DFT results

optB88-vdW gives ordered Cd0.4Hg0.6Te (R3m) an average volume per atom of 37 Å^3/atom. DFT-LDA predicts that Si7C (Pmm2) (-2.4% uniaxial strain along [010]) has an average volume per atom of 17 Å^3/atom. SevenNet-l3i5 (machine-learned potential) predicts that Ba2TlNbO6 (Fm-3m) has an average volume per atom of 16 Å^3/atom. r²SCAN predicts that Pb6HgTe7 (I4/mmm) has an average volume per atom of 34 Å^3/atom. optB88-vdW predicts that Au2HgSiTe4 (I-42m) has an average volume per atom of 32 Å^3/atom. r²SCAN gives ordered In0.2Ga0.8P (Imm2) an average volume per atom of 21 Å^3/atom. EAM (force field) gives Co2PdPt5 intermetallic (I4/mmm) an average volume per atom of 14 Å^3/atom. PET-OMAD-S (machine-learned potential) gives rhombohedral antimony (R-3m) (biaxially strained by -1.5% in the (10-10) plane) an average volume per atom of 29 Å^3/atom. Measurements on unstrained Sb (R-3m) find a volume of 29.99 Å³/atom (78 K, diffraction). GGA-PBEsol gives W2CoRu5 intermetallic (I4/mmm) an average volume per atom of 14 Å^3/atom. r2SCAN+rVV10 gives HfSeTe (C2/m) an average volume per atom of 28 Å^3/atom. MACE-MPA-0 (machine-learned potential) gives Ta5Mo3 (Im-3m) an average volume per atom of 17 Å^3/atom. r²SCAN predicts that the beryllium cadmium sulfide BeCd3S4 (P-43m) has an average volume per atom of 22 Å^3/atom.